DFT results

RuCoGa₂ [P4/mmm]
functional: PET-OMat-S (machine-learned potential)
remark: without LO-TO splitting
maximum zone-center phonon frequency (no LO-TO splitting): 228 cm⁻¹

trinickel tellurate (Ni₃TeO₆) [R3], FM ordering
functional: HSE06
largest local magnetic moment (spin contribution): 1.734 μB
experimental value: Ni3TeO6 (R3): ordered moment 2.03 μB (for Ni, neutron powder diffraction)

palladium monoselenide (PdSe) [P4₂/m], +2% strain along the [100] axis, no transverse cell relaxation
functional: PBE
calculated energy gap: 0.00 eV
experimental value: unstrained PdSe (P42/m): band gap 0.2 eV (thermal gap)

ZrNb₃C₂N₂ [P3m1]
functional: r2SCAN
density of states within about 0.4 eV of the Fermi energy: 0.349 states/eV per atom

Ag2Ca2SbAs [Pmm2]
functional: revPBE
density of states within about 0.2 eV of the Fermi energy: 0.301 states/eV per atom

Mg₃ZnSe₄ [P4/mmm]
functional: revPBE
electron band mass: 0.25 m₀

In₂GaAlO₆ [Cm]
functional: PBE
mean atomic volume: 12.2 Å³/atom

Ag₉InAuBi [P3m1]
functional: PBE
formation energy per atom: 0.00 eV/atom

Pb2CGe [P-4m2]
functional: optB88-vdW
frequency of the lowest Γ-point optical mode (negative values denote imaginary frequencies): 48.60 cm⁻¹

Ga₅AlAs₆ [R3], +3.6% biaxial (0001) strain at constant perpendicular cell length
functional: GFN1-xTB (tight binding)
strain energy per atom: 23.85 meV atom⁻¹
half-trace of the in-plane stress tensor (compression negative): 4.148 GPa

PdNi₃Si₂ [P-3m1], under 4.5 GPa pressure
functional: PBEsol
mean atomic volume: 11.3 Å³/atom

Ti₃Nb₂Ru₅ [P2/m], +1.6% strain along the [100] axis, no transverse cell relaxation
functional: SCAN
density of states within about 0.2 eV of the Fermi energy: 0.659 states/eV per atom

Mg₂Cd₄Se₃Te₃ [P3m1]
functional: PBEsol
a-axis lattice constant: 4.418 Å
lattice parameter c: 21.61 Å
theoretical density: 5.081 g/cm³
average nearest-neighbor distance: 2.659 Å
shortest Te–neighbor distance in the first coordination shell: 2.746 Å
longest Te bond length in the first coordination shell: 2.808 Å

ZrHfMo₄N₆ [P-3m1]
functional: PBEsol
mean atomic volume: 10.4 Å³/atom

NaLiTa2O6 [R3], -2% biaxial strain in the (10-10) plane
functional: AM05
harmonic mean of the directional hole effective masses: 2.683 m₀

AlTaO4 [Pbcn], -1% biaxial strain in the (100) plane
functional: PBE
a-axis lattice constant: 4.552 Å
cell length b: 11.28 Å
lattice parameter c: 4.757 Å
theoretical density: 7.394 g/cm³
average nearest-neighbor distance: 1.896 Å
shortest Al–neighbor distance in the first coordination shell: 1.883 Å
experimental value: AlTaO4 (Pbcn): a = 4.473, b = 11.308, c = 4.775 Å (diffraction, on the paper's own axes); unstrained AlTaO4 (alumotantite, Pbcn): density 7.47 g/cm³

yavapaiite-type BaSnP₂O₈, -1.5% [010] uniaxial strain
functional: PBE
remark: without LO-TO splitting
maximum zone-center phonon frequency (no LO-TO splitting): 1133 cm⁻¹

HfTaNbZrO8 [Cmm2], +1% uniaxial strain along [100]
functional: r2SCAN
strain energy per atom: 1.349 meV atom⁻¹
uniaxial stress (+ tensile, − compressive): 3.810 GPa

InGaAl₂O₆ [R3], +0.8% (0001) biaxial strain
functional: HSE06@PBE
calculated minimum vertical band gap: 4.406 eV

BiSbTe₃ [R3m], [11-20], [1-100] shear strain component = +4.5%
functional: PBE+D3(BJ)
average nearest-neighbor distance: 3.040 Å
shortest Bi–neighbor distance in the first coordination shell: 3.044 Å
longest Bi bond length in the first coordination shell: 3.256 Å

NaCu2 [Fd-3m]
functional: PET-OMat-S (machine-learned potential)
frequency of the lowest Γ-point optical mode (negative values denote imaginary frequencies): 118.5 cm⁻¹

Mo₂SeTe₃ [P3m1], +1% (0001) biaxial strain
functional: rev-vdW-DF2
calculated energy gap: 0.46 eV

SmTiFe11 [Imm2]
functional: PBE
formation energy per atom: -0.05 eV/atom

MnGaTe₂I [P2/m]
functional: r2SCAN
mean atomic volume: 31.6 Å³/atom

InAl₃O₆ [Cm], +1% (001) biaxial strain
functional: PW91
electron band mass: 0.33 m₀

Pt₂STe, 2D sheet, uniaxial strain εxx = -0.5%, x ∥ shortest lattice vector
functional: r2SCAN
remark: doubtful
electron work function: 4.70 eV

SiGe [Pmma], -2.4% strain along the [001] axis, no transverse cell relaxation
functional: GFN1-xTB (tight binding)
remark: without LO-TO splitting
maximum zone-center phonon frequency (no LO-TO splitting): 455 cm⁻¹
experimental value: Si0.5Ge0.5 (diamond-type random alloy, Fd-3m): highest zone-centre phonon 490 cm⁻¹ (film, 300 K, Raman scattering)

cobalt monosilicide (CoSi) [P6₃/mmc]
functional: PBEsol
calculated energy gap: 0.00 eV

RhCo [P-6m2], +0.5% (11-20) biaxial strain
functional: PBEsol
strain component in the direction normal to (11-20): -0.327 %

MnP-type palladium monosilicide, +1.5% biaxial (001) strain at constant perpendicular cell length
functional: PBE
density of states within about 0.2 eV of the Fermi energy: 0.295 states/eV per atom
strain energy per atom: 6.560 meV atom⁻¹
half-trace of the in-plane stress tensor (compression negative): 4.466 GPa

Pt₂Ru₂GeSi [R3m]
functional: SevenNet-l3i5 (machine-learned potential)
G_Hill: 51.05 GPa
Hill-averaged Young's modulus: 141.0 GPa
Poisson's ratio (Hill): 0.381
polycrystalline P-wave velocity: 4.697 km s⁻¹
transverse elastic wave velocity in the polycrystal: 2.061 km s⁻¹
elastic Debye temperature θD: 275.2 K

RuCo₃Si₈ [C2/m], under 5 GPa pressure
functional: PBE
mean atomic volume: 13.1 Å³/atom